Calculated properties

Ti3O in Cmmm was studied in HSEsol, where its theoretical band gap equals 0.00 eV. HfZr₂O₆ in Cm was studied in HSE06, where its theoretical band gap equals 5.58 eV. Within LDA, zirconia (ZrO₂) in C2/m is found to have a theoretical band gap of 4.33 eV. When ZrO2 (phase not stated) is measured, the band gap is 5.8 eV (indirect). AgCu in Pm3̄m (same cell size and shape as PdCu) was studied in SCAN, where its theoretical band gap equals 0.00 eV. Within HSE06, In3BP4 in Pmm2 is found to have a theoretical band gap of 1.10 eV. Within r2SCAN+SOC, ZrTiGe₂O₈ in Immm (pressurized to 5 GPa) is found to have a theoretical band gap of 2.00 eV. Within HSE06, monoclinic nickel diphosphide in C2/c ((010) in-plane biaxial strain of -1.5%) (remark: doubtful: the step to a band edge, which was taken from another method's bands, may not hold here) is found to have a theoretical band gap of 0.89 eV. As measured, unstrained NiP2 (C2/c) has a band gap of 0.73 eV (optical absorption edge at room temperature). wurtzite mercury selenide in P6₃mc was studied in SCAN+rVV10, where its theoretical band gap equals 0.00 eV. Experiment gives HgSe (F-43m) a band gap of 0.0 eV (zero-gap material). Sr2Pd3O5 in Cmmm was studied in r2SCAN+rVV10, where its theoretical band gap equals 0.00 eV. Within DD-r2SCANH, In₂AlGaS₄ in Cm ((010) in-plane biaxial strain of +0.5%) is found to have a theoretical band gap of 1.87 eV. BaSrCl4 in P4/mmm (1 + 1 superlattice) was studied in PBE0, where its theoretical band gap equals 7.16 eV. BeZn₄Se₂Te₃ in Cm (pressurized to 3 GPa) was studied in r2SCAN, where its theoretical band gap equals 1.86 eV.